* ScSbO4 (Cmmm), +0.8% uniaxial strain along [010]: DFT-r2SCAN calculated direct band gap 2.265 eV
* Be<sub>4</sub>Cd<sub>2</sub>S<sub>5</sub>Se (R3m): PBE0 calculated direct band gap 3.632 eV, shear modulus (VRH average) 38.24 GPa, VRH Young's modulus 98.21 GPa, elastic tensor component C<sub>11</sub> 119.8 GPa, elastic tensor component C<sub>12</sub> 45.35 GPa, elastic tensor component C<sub>13</sub> 44.27 GPa
* SrGeSO6 (P312): DD-r2SCANH calculated direct band gap 7.599 eV
* Cu2SnSTeSe (P21): AM05 (remark: doubtful: the gap is so narrow that the bands may be crossed or inverted) calculated direct band gap 0.033 eV
* BiBr3 (C2/m), +1% biaxial strain in the (001) plane: DFT (LDA) calculated direct band gap 2.533 eV
* YLiRb<sub>2</sub>F<sub>6</sub> (Fm-3m): DD-RSH-CAM calculated direct band gap 13.21 eV
* ZnBeS<sub>2</sub> (P-4m2), under biaxial strain of -1.5% in the (001) plane: PBE0 calculated direct band gap 4.978 eV
* Zn<sub>2</sub>Ca<sub>2</sub>S<sub>3</sub>Se (Pm): r2SCAN+D4 calculated direct band gap 2.005 eV
* Ga6BAs7 (R3m): N12 (remark: doubtful: the gap is so narrow that the bands may be crossed or inverted) calculated direct band gap 0.025 eV
* BeHg<sub>2</sub>CdTe<sub>4</sub> (I-4): CAM-B3LYP calculated direct band gap 3.463 eV
* silver diphosphide (AgP<sub>2</sub>) (P2<sub>1</sub>/c): SCAN+rVV10 calculated direct band gap 0.918 eV
* MgSr<sub>2</sub>BN<sub>3</sub> (P4/mmm): r2SCANh calculated direct band gap 1.811 eV
* AlWO<sub>4</sub> (C2/m), +1% biaxial strain parallel to (010), zero out-of-plane strain: DD-r2SCANH calculated direct band gap 2.891 eV
* barium nickelate (P63mc), -3% [11-20] uniaxial strain: HISS calculated direct band gap 3.530 eV
* chalcopyrite magnesium silicon phosphide (I-42d), -2% uniaxial deformation along [110]: DFT-HSE06 calculated direct band gap 2.086 eV [experiment: unstrained MgSiP2 (chalcopyrite, I-42d): band gap = 2.34 eV (UV-vis-NIR transmittance)]
* rock salt potassium fluoride, +1.6% biaxial strain parallel to (111), zero out-of-plane strain: DFT-HSE06 calculated direct band gap 7.898 eV, energy difference ΔE with respect to the unstrained lattice 1.738 meV per atom, mean in-plane stress σ<sub>∥</sub> (positive = tensile) 1.083 GPa [experiment: unstrained KF (rocksalt, Fm-3m): band gap = 10.7 eV]
* GaLaSe<sub>2</sub> (Pmn2<sub>1</sub>): DFT (LDA) calculated direct band gap 1.592 eV
* Sn<sub>2</sub>CdSe<sub>2</sub>Te (P3m1), +3% biaxial strain parallel to (0001), zero out-of-plane strain: DFT-HSE06 calculated direct band gap 0.518 eV, energy difference ΔE with respect to the unstrained lattice 14.27 meV per atom, mean in-plane stress σ<sub>∥</sub> (positive = tensile) 2.603 GPa
* silicon tetrafluoride (SiF<sub>4</sub>) (I-43m), 4 GPa: TASK calculated direct band gap 12.52 eV
* HgCd<sub>2</sub>Se<sub>3</sub> (Cc): AM05 (remark: doubtful: the gap is so narrow that the bands may be crossed or inverted) calculated direct band gap 0.017 eV
* ZnAgLaSb<sub>2</sub> (P3m1): HSE12s calculated direct band gap 0.460 eV
* silica (SiO<sub>2</sub>) (P2<sub>1</sub>/c), under biaxial strain of -1.5% in the (100) plane: DFT-HSE06 calculated direct band gap 7.488 eV [experiment: unstrained SiO2 (P42/mnm): optical gap = 8.75 eV (single crystal, 290 K, optical absorption threshold)]
* Al<sub>3</sub>In<sub>5</sub>Sb<sub>8</sub> (R3m): HSEsol+SOC calculated direct band gap 0.656 eV
* Ca<sub>2</sub>Ba<sub>2</sub>As<sub>2</sub>O (I4/mmm): DFT-HSE06 calculated direct band gap 1.123 eV, directionally averaged hole effective mass (harmonic mean) 0.291 m_0, shear modulus (VRH average) 33.99 GPa, VRH Young's modulus 82.71 GPa, elastic tensor component C<sub>11</sub> 103.7 GPa, elastic tensor component C<sub>12</sub> 32.27 GPa
* VAu<sub>3</sub>Se<sub>4</sub> (P-43m), under biaxial strain of -0.75% in the (110) plane: DSH calculated direct band gap 1.856 eV
* ZnMg<sub>3</sub>CdS<sub>2</sub>Te<sub>3</sub> (Cm), under biaxial strain of -2.4% in the (001) plane: PBEsol+D3 calculated direct band gap 1.312 eV
* YHBr2 (P63/mmc), +2.4% biaxial strain in the (0001) plane, other dimensions held: B3PW91 calculated direct band gap 4.877 eV
* HgMgNa<sub>2</sub>F<sub>6</sub> (R3), [1-100] axis strained by +1%, remaining dimensions unchanged: DFT (LDA) calculated direct band gap 3.196 eV
* SnCdPb<sub>3</sub>S<sub>5</sub> (R3m), -0.5% uniaxial deformation along [0001]: DFT-HSE06 calculated direct band gap 0.752 eV, energy difference ΔE with respect to the unstrained lattice 0.121 meV per atom, uniaxial tensile stress (negative in compression) -0.310 GPa
* cadmium titanate (CdTiO<sub>3</sub>) (Cmc2<sub>1</sub>), at the lattice parameters of ZnTiO<sub>3</sub>: DFT-PBEsol calculated direct band gap 2.254 eV [experiment: unstrained CdTiO3 (Pnma): band gap = 2.8 eV (powder, diffuse reflectance)]
* K<sub>3</sub>H<sub>2</sub>F (I4/mmm): DD-r2SCANH calculated direct band gap 7.297 eV
* LiInO2 (I-42d): DFT-HSE06 calculated direct band gap 3.105 eV